Calculated properties

Q: What does AM05 give for orthorhombic CdS2SeZn2 (C222) (+1.5% biaxial strain in the (001) plane)?
A: The calculated smallest direct gap is 0.750 eV.

Task: estimate the HISS result for tetragonal Na2O4RbSb (I-42m) (+3% biaxial strain in the (001) plane, other dimensions held).
Answer: calculated smallest direct gap 5.220 eV

Task: estimate the LDA result for tetragonal GeO8Zr3 (I-42m).
Answer: calculated smallest direct gap 4.142 eV

Q: What does r²SCAN give for monoclinic GaIn3P2Sb2 (Cm) (at 3 GPa)?
A: The calculated smallest direct gap is 0.149 eV.

Q: What does HSE06 give for rhombohedral MoO12Y6 (R-3) (+3% uniaxial strain along [11-20])?
A: The calculated smallest direct gap is 3.713 eV.

Q: What does OFR2 give for trigonal Cd2MgSe4Zn (P3m1)?
A: The calculated smallest direct gap is 1.069 eV.

Task: estimate the r²SCAN+SOC result for BaZnBiBr (R-3m) (remark: doubtful: the gap is so narrow that the bands may be crossed or inverted).
Answer: calculated smallest direct gap 0.079 eV

Task: estimate the LDA result for cubic As4S8Si (F-43m).
Answer: calculated smallest direct gap 1.645 eV

Task: estimate the r²SCAN+SOC result for rhombohedral B2O6PtSr (R-3) (+3% biaxial strain in the (11-20) plane, other dimensions held).
Answer: calculated smallest direct gap 2.614 eV

Task: estimate the PBEsol+D3 result for Rb2NaLiS2 (P-4m2).
Answer: calculated smallest direct gap 2.665 eV

Task: estimate the DD-r²SCANH result for monoclinic Mo2O8Zr (C2/m) (+2.25% shear strain between [100] and [010]).
Answer: calculated smallest direct gap 5.492 eV

Q: What does HSE06 give for CaSiSeO6 (P312) (on the lattice of CaGeSeO6)?
A: The calculated smallest direct gap is 5.044 eV.

Q: What does LDA give for rhombohedral Al3N8Sc4Y (R3m) (remark: doubtful: the gap is so narrow that the bands may be crossed or inverted)?
A: The calculated smallest direct gap is 1.137 eV.

Q: What does AK13 give for orthorhombic GaInN4Sc2 (Amm2) (-2.4% uniaxial strain along [100])?
A: The calculated smallest direct gap is 2.769 eV.

Q: What does HSE06 give for weberite-type La3O7Ta (Cmcm) (+0.5% uniaxial strain along [100])?
A: The calculated smallest direct gap is 5.125 eV.
In the lab, unstrained La3O7Ta (orthorhombic weberite, Cmcm) shows a band gap of 4.6 eV.

Q: What does DD-RSH-CAM give for hexagonal TeZn (P6_422) (+2.25% uniaxial strain along [0001], other dimensions held)?
A: The calculated smallest direct gap is 1.364 eV.
Experiment gives unstrained TeZn (F-43m) a band gap of 2.26 eV (298 K).

Q: What does HSE06 give for rhombohedral F6SnZr (R-3)?
A: The calculated smallest direct gap is 5.565 eV.

Q: What does HSE06+D3 give for rhombohedral P2STe2 (R-3m)?
A: The calculated smallest direct gap is 1.093 eV.

Task: estimate the HSE06 result for zircon-type LuPO4 (I41/amd) (at 4 GPa).
Answer: calculated smallest direct gap 8.229 eV
In the lab, LuPO4 (I41/amd) at ambient pressure shows an optical gap of 8.6 eV (host exciton creation energy).

Task: estimate the HSE06 result for rhombohedral AlN4Y3 (R-3m).
Answer: calculated smallest direct gap 2.227 eV

Q: What does PBEsol give for monoclinic NbO4Y (P2/c) (on the lattice of InNbO4)?
A: The calculated smallest direct gap is 3.606 eV.
Experimentally, unstrained NbO4Y (C2/c) has a band gap of 4.4 eV (transmittance).

Q: What does CAM-B3LYP give for tetragonal F4RbY (P4/mmm)?
A: The calculated smallest direct gap is 11.82 eV.

Q: What does Hartree-Fock give for Cd2Hg2ZnSe5 (Imm2)?
A: The calculated smallest direct gap is 6.720 eV.

Q: What does PBE0 give for hexagonal AlGaIn2O6 (P-6m2)?
A: The calculated smallest direct gap is 4.538 eV.